First-principles data

[r²SCANh] Be8Cd8O15S (C2): total magnetic moment per atom = 0.00 μ_B/atom
[r2SCAN meta-GGA] CaF6Mg2 (P-31m): total magnetic moment per atom = 0.00 μ_B/atom
[r2SCAN meta-GGA] Fe2Re3Si3 (P63/mcm): total magnetic moment per atom = 0.00 μ_B/atom
[HSE06 hybrid DFT] Bi5NaO18Ta4 (Cm): total magnetic moment per atom = 0.00 μ_B/atom
[r2SCAN meta-GGA] In2K2O6Pb (C2/m): total magnetic moment per atom = 0.00 μ_B/atom
[r²SCAN+U] Fe4Mg3O48P16Zn (P2): total magnetic moment per atom = 0.00 μ_B/atom
[r2SCAN meta-GGA] Sc2Co21B6 (Fm-3m): total magnetic moment per atom = 1.01 μ_B/atom
[r2SCAN meta-GGA] Co12P7Y2 (P-6): total magnetic moment per atom = 0.44 μ_B/atom; vs expt.: saturation moment per atom = 0.1762 μB (powder, 1.4 K, pulsed-field magnetisation up to 56 T)
[r²SCAN+rVV10] B3C16GaN16Zn2 (P3m1): total magnetic moment per atom = 0.00 μ_B/atom
[r2SCAN meta-GGA] body-centered cubic Mg: total magnetic moment per atom = 0.00 μ_B/atom
[r²SCAN+rVV10] GaRhSc2 (Fm-3m): total magnetic moment per atom = 0.00 μ_B/atom
[r²SCAN+rVV10] 1T-TaTe2 (P-3m1): total magnetic moment per atom = 0.00 μ_B/atom
[DFT (PBEsol)] GaNi6Ta (P4/mmm): total magnetic moment per atom = 0.00 μ_B/atom
[r²SCAN+rVV10] Nb4O15Sr5 (P-3m1): total magnetic moment per atom = 0.00 μ_B/atom
[HSEsol] Cd8Mg8OS7Se8 (Cm): total magnetic moment per atom = 0.00 μ_B/atom
[HSE06 hybrid DFT] GaZr8Ge7O32 (I-4) (remark: the magnetic order is undecided): total magnetic moment per atom = 0.02 μ_B/atom
[optB86b-vdW] SbSe3Te (P21/m): total magnetic moment per atom = 0.00 μ_B/atom
[r²SCAN+rVV10] GaO6TaTi (P42nm): total magnetic moment per atom = 0.00 μ_B/atom
[r2SCAN meta-GGA] AsCu3S4 (Pmn21): total magnetic moment per atom = 0.00 μ_B/atom
[r²SCAN+U] Sr2YCu2NbO8 (P4/mmm): total magnetic moment per atom = 0.00 μ_B/atom
[r2SCAN meta-GGA] LaRuSi3 (I4mm): total magnetic moment per atom = 0.00 μ_B/atom
[r2SCAN meta-GGA] CuTh2 (I4/mcm): total magnetic moment per atom = 0.00 μ_B/atom
[r2SCAN meta-GGA] Ba2CuIO2 (P21/m): total magnetic moment per atom = 0.00 μ_B/atom
[r2SCAN meta-GGA] GeNaO4Tb (Pnma) (remark: 4f moments left out): total magnetic moment per atom = 0.00 μ_B/atom
[r2SCAN meta-GGA] CuGe2Hf2 (C2/m): total magnetic moment per atom = 0.00 μ_B/atom
[r²SCAN+rVV10] alpha-CuH4O4P2 (remark: the magnetic order is undecided): total magnetic moment per atom = 0.09 μ_B/atom
[r²SCAN+rVV10] B2C2Mg (Pnnm): total magnetic moment per atom = 0.00 μ_B/atom
[r2SCAN meta-GGA] InTi2V (P4/mmm): total magnetic moment per atom = 0.00 μ_B/atom
[DFT (PBEsol)] Al5Mn2Sc (I4/mmm): total magnetic moment per atom = 0.00 μ_B/atom
[rev-vdW-DF2] Br2HLa (P63/mmc): total magnetic moment per atom = 0.00 μ_B/atom
[r2SCAN meta-GGA] As2CuTb (P4/nmm) (remark: 4f moments left out): total magnetic moment per atom = 0.00 μ_B/atom
[r²SCAN+D4] Bi8Se3 (R-3m): total magnetic moment per atom = 0.00 μ_B/atom